Calculated properties

HSE06 with spin-orbit coupling gives potassium red bronze (KMo$_3$O$_9$) (at the r²SCAN equilibrium geometry) a theoretical band gap of 1.03 eV. B3LYP gives orthorhombic GaLaO$_3$ a theoretical band gap of 5.32 eV. Experiment gives GaLaO3 (Pnma) a band gap of 4.4 eV (orthorhombic perovskite). HISS predicts that Zn2MoO4(SeO3) [P21] (on the r2SCAN structure) has a theoretical least direct gap of 5.97 eV. GGA-PBE predicts that orthorhombic CuLiO$_4$V [Imma, #74] has a static dielectric constant of 17.9. As measured, it has a static permittivity of 7.4 (single crystal, along a, 2 K, linear background of quasi-static polarisation loops). BLYP gives TlGaTe2 [I4/mcm] a lattice constant a of 9.072 Å and a lattice constant c of 7.148 Å. When it is measured, a = 8.429 Å. vdW-DF3-opt2 predicts that C15 LaPt$_2$ has a volume of 19.8 Å³ per atom. Experiment gives it a volume of 19.43 Å³/atom (diffraction). OFR2 gives gamma′-Fe$_4$N a formation energy of -0.05 eV per atom. When Fe4N (Pm-3m) is measured, the formation enthalpy is -11.1 kJ/mol (γ', 298 K). vdW-DF3-opt2 predicts that Ba [Im-3m] has an elastic constant C33 of 12.9 GPa, an elastic constant C44 of 11.1 GPa and an elastic constant C66 of 11.1 GPa. Experimentally, Ba (Im-3m) has a C44 of 9.5 GPa (single crystal). r²SCAN, corrected for spin-orbit coupling predicts that omeiite (As$_2$Os) [Pnnm, #58] has a formation energy of -0.27 eV per atom. B3LYP predicts that cubic BaF$_2$ [Fm-3m, #225] has a bulk modulus of 55 GPa. Experiment gives it a bulk modulus of 57 GPa (cubic, polycrystal, 293 K). MS2 predicts that monoclinic Cl$_3$Y [C2/m, #12] has a lattice constant a of 6.938 Å, a lattice constant b of 11.990 Å, a lattice constant c of 6.742 Å and a cell angle β of 109.53 degrees. When Cl3Y (C2/m) is measured, a = 6.92, b = 11.94, c = 6.44 Å (diffraction, on the paper's own axes). BLYP predicts that YbFe2O4 [R-3m] has a volume of 12.9 Å³ per atom. Experiment gives YbFe2O4 (R-3m) a volume of 12.33 Å³/atom (diffraction).